crystal & symmetry & system & functional & remark & result & experiment \\
\hline
Ge$_{2}$HfTiO$_{6}$ & Fm$\bar{3}$m & - & TPSS & - & electron effective mass 0.27 m_e & - \\
ordered Hf$_{0.25}$Ti$_{0.75}$Si$_{2}$ & C222 & +1% biaxial strain in the (001) plane & GGA-PBEsol & - & density of states within about 0.4 eV of the Fermi level 0.345 states/eV per atom & - \\
ordered Sc$_{0.5}$In$_{0.5}$N & P4/mmm & +2.4% uniaxial strain along [110] & GGA-PBEsol & - & lowest optical phonon at the zone centre (negative if imaginary) 103.0 cm⁻¹ & - \\
TiNbSi$_{2}$ & Pmmm & -1.5% uniaxial strain along [010] & LDA & - & lattice constant a 3.551 Å; lattice constant b 3.683 Å; lattice constant c 4.444 Å; density 5.626 g/cm³; mean distance to the nearest neighbour 2.558 Å; shortest distance from Nb to its first shell of neighbours 2.558 Å & - \\
AgNbO$_{3}$ & Pm$\bar{3}$m & - & PBE+SOC & - & hole mass (harmonic mean over directions) 1.654 m_e & - \\
ordered GaP$_{0.2}$As$_{0.8}$ & R3m & - & LDA & - & electron effective mass 0.03 m_e & - \\
HfVS$_{4}$ & - & two-dimensional structure, -1.6% uniaxial strain in its plane, at right angles to a shortest lattice vector & GGA-PBEsol & - & lattice constant a 3.399 Å; lattice constant b 5.796 Å; mean distance to the nearest neighbour 2.396 Å; height between the outermost atoms 2.983 Å; shortest distance from S to its first shell of neighbours 2.377 Å; longest distance from S to its first shell of neighbours 2.492 Å & - \\
Cs2CaH2Cl2 & P4/mmm & - & r2SCAN+rVV10 & - & formation energy -1.49 eV/atom & - \\
Ti6Ni7Ga16 & Fm-3m & - & PET-OMat-S (machine-learned potential) & - & volume 14.4 Å³/atom & - \\
TiSb & Fm-3m & - & r²SCAN & - & volume 21.8 Å³/atom & TiSb (P63/mmc): volume = 22.91 Å³/atom (diffraction) \\
cubic CsSnI$_{3}$ & - & - & revPBE & doubtful: the gap is so narrow that the bands may be crossed or inverted & calculated smallest direct gap 0.096 eV & - \\
Ge$_{2}$SbGaTe$_{5}$ & P3m1 & +2% biaxial strain in the (0001) plane, other dimensions held & rev-vdW-DF2 & - & energy relative to the unstrained cell 6.134 meV/atom; mean in-plane stress, positive in tension 1.783 GPa & - \\
Na$_{4}$CrAuO$_{5}$ & Cmcm & - & r²SCAN & - & magnetic moment 0.27 μB/atom & - \\
FeNiB$_{2}$ & Cm & - & GGA-PBEsol & - & formation energy -0.41 eV/atom & - \\
FeB-type HfSi & Pnma & - & optB88-vdW & - & density of states at the Fermi level 0.197 states/eV per atom & - \\
ordered Hf$_{0.25}$Zr$_{0.75}$S$_{2}$ & P$\bar{4}$m2 & at 1.5 GPa & GGA-PBEsol & - & calculated band gap 0.72 eV & - \\